DFT results

In2GaS in Cmcm (-1% biaxial strain in the (010) plane) was studied in DFT (PBEsol), where its cell volume per atom equals 21.6 Å³ per atom.
Within vdW-DF-cx, GeSiTi2 in Pmmm, No. 47 is found to have an average DOS within approximately ±0.2 eV of the Fermi level of 0.588 states/eV per atom and a ⟨vF⟩ of 3.691 10⁵ m/s.
Within M06-SX, Mg3STe2 in P3m1, No. 156 is found to have a calculated minimum direct band gap of 2.602 eV.
In the lab, unstrained B2Co3Sm (P6/mmm) shows a saturation moment per atom of 0.03 μB (powder, 4.2 K, magnetization in fields to 5 T). Within PBEsol+SOC, B2Co3Sm in P6/mmm, No. 191 (-3.6% uniaxial strain along [0001], other dimensions held) is found to have a net spin moment of 0.86 μ_B/atom.
Hf3NSi2 in P-3m1, No. 164 was studied in PBEsol+D3(BJ)-ATM, where its heat of formation equals -0.91 eV/atom.
Within MACE-MPA-0 (machine-learned potential), Co5Ge2Ni2Si2 in P3m1, No. 156 is found to have a heat of formation of -0.30 eV/atom.
Ag2Al2STe3 in P1 (P1 order with 42% unlike pairs) was studied in SevenNet-0 (machine-learned potential), where its bulk modulus K equals 41 GPa.
CsAl5S8 in C2/m was studied in MACE-MPA-0 (machine-learned potential) (remark: without LO-TO splitting), where its highest phonon wavenumber at q = 0 (without LO–TO splitting) equals 420 1/cm.
Within HSE06 hybrid DFT, Au3Ba2 in R-3m, No. 166 is found to have a calculated band-gap energy of 0.00 eV.
Within RPA@r2SCAN, AuPd2V in R-3m, No. 166 is found to have a ΔE relative to P4/mmm of 62.35 meV atom⁻¹.
LaPd2 in Fd-3m, No. 227 (on the lattice of YbPd2) was studied in r2SCAN meta-GGA (remark: doubtful: two programs disagree under PBEsol), where its average nearest-neighbour interatomic distance equals 2.830 Å and its average La-site bond length (16 nearest neighbors) equals 3.173 Å.
Within HSE06 hybrid DFT, Ag3S4TiTl in P-43m, No. 215 is found to have a calculated minimum direct band gap of 3.078 eV, a G_Hill of 6.90 GPa, a VRH-averaged elastic modulus E of 19.37 GPa, an elastic modulus C11 of 54.60 GPa, an elastic modulus C12 of 23.23 GPa and an elastic modulus C44 of 3.69 GPa.
Within TM, Ba2N2Os in I4/mmm, No. 139 (remark: doubtful: the gap is so narrow that the bands may be crossed or inverted) is found to have a calculated band-gap energy of 0.13 eV.
PbCdSn2TeSe3 in Fmmm was studied in r2SCAN meta-GGA, where its energy relative to the Pmmm ordering equals 3.787 meV atom⁻¹.
Within PET-MAD-S 1.6 (machine-learned potential), As2In3La in P-3m1, No. 164 is found to have a wavenumber of the lowest-lying optical phonon at the Brillouin zone centre (negative if imaginary) of 37.06 1/cm.
Within r2SCAN meta-GGA, Al3Pt5 in Cmmm, No. 65 is found to have a cell volume per atom of 14.6 Å³ per atom.